Computed values

Formula & Symmetry & Case & Method & Remark & Result & observed \\
\hline
trigonal GaSi2Se & P-3m1 & - & HSE06 hybrid DFT & - & theoretical min. direct gap 1.66 eV & - \\
Ca5Ti3F16 & F222 & - & r2SCAN meta-GGA & the magnetic order is undecided & magnetization M 0.25 μB per atom & - \\
tetragonal In6Pd2Rh3 & P4/mmm & - & DFT (PBE) & - & ρ_calc 9.81 g cm⁻³; signed distance to the hull of all other phases (positive above) 23 meV atom⁻¹; E_coh per atom 3.90 eV/atom; density of states at the Fermi energy 0.56 per eV per atom & - \\
orthorhombic NaFe2P2O8 & Pmma & - & r2SCAN+U & - & formation energy from the elements -2.22 eV/atom & - \\
rhombohedral FeLa2LiO6 & R-3 & - & r2SCAN meta-GGA & - & ρ_calc 6.47 g cm⁻³; E_coh per atom 5.89 eV/atom & - \\
tetragonal CuTiSiAs & P4/nmm & - & r2SCAN+rVV10 & - & formation energy from the elements -0.53 eV/atom & - \\
tetragonal KHF2 & - & - & r2SCAN meta-GGA & - & atomic volume 13.2 Å³/atom & volume 13.68 Å³/atom (diffraction) \\
monoclinic TaLiOCl4 & C2/c & - & HSE06 hybrid DFT & - & theoretical VBM–CBM gap 4.16 eV & - \\
orthorhombic KGe2N3 & Pbcn & - & r2SCAN meta-GGA & - & theoretical min. direct gap 2.48 eV & - \\
tetragonal In4Au11Eu5 & I4 & - & DFT (PBE) & - & magnetization M 0.35 μB per atom & - \\
hexagonal NiSmAs & P63/mmc & - & DFT (PBE) & 4f levels left out & theoretical VBM–CBM gap 0.00 eV & - \\
monoclinic MnNiNa2O4 & P2/c & - & r2SCAN+U & the magnetic order is undecided & magnetization M 0.12 μB per atom & - \\
LiZn4N3 & Cm & - & r2SCAN meta-GGA & - & magnetization M 0.00 μB per atom & - \\
trigonal Re4ZrHf & P-3m1 & - & r2SCAN meta-GGA & - & magnetization M 0.00 μB per atom & - \\
rhombohedral SrI2O6 & R-3 & - & HSE06+D3 & - & theoretical min. direct gap 5.87 eV; ρ_calc 4.93 g cm⁻³ & SrI2O6 (P-1): density 5.045 g/cm³ (288 K) \\
rhombohedral NbCsCl6 & R-3 & - & r2SCAN+rVV10 & - & ρ_calc 3.23 g cm⁻³; E_coh per atom 3.78 eV/atom & - \\
monoclinic Mn3HoN3 & Cm & - & r2SCAN meta-GGA & - & atomic volume 12.4 Å³/atom & - \\
cubic Co3Pa3Sb4 & I-43d & - & r2SCAN+rVV10 & - & elastic shear modulus 75 GPa; modulus of elasticity in tension 192 GPa & - \\
orthorhombic SnFeY2O7 & Imma & double counting: following, kelvin: 1200 & PBEsol+DMFT at 1200 K, paramagnetic & - & PM-state E_gap (DMFT) 0.0 eV; largest long-lived local moment along one axis in paramagnetic DMFT 3.8 μB; maximum DMFT instantaneous local moment √⟨m_z²⟩ 3.98 μB & - \\
trigonal CuBiS2 & P3m1 & - & r2SCAN meta-GGA & - & formation energy from the elements -0.34 eV/atom & CuBiS2 (Pnma): formation enthalpy -0.3581 eV/atom (298 K, EMF) \\
KAuSe & Cmcm & - & r2SCAN+rVV10 & - & ρ_calc 6.11 g cm⁻³; signed distance to the hull of all other phases (positive above) -23 meV atom⁻¹; E_coh per atom 3.28 eV/atom & - \\
cubic Cs3FrCl4 & Im-3m & - & r2SCAN+rVV10 & - & ρ_calc 4.57 g cm⁻³; signed distance to the hull of all other phases (positive above) 2 meV atom⁻¹ & - \\
tetragonal ReSiO4 & I41md & - & r2SCAN meta-GGA & - & formation energy from the elements -2.07 eV/atom & - \\
orthorhombic AgCs4Cl5 & Amm2 & - & HSE06 hybrid DFT & - & theoretical VBM–CBM gap 4.19 eV & - \\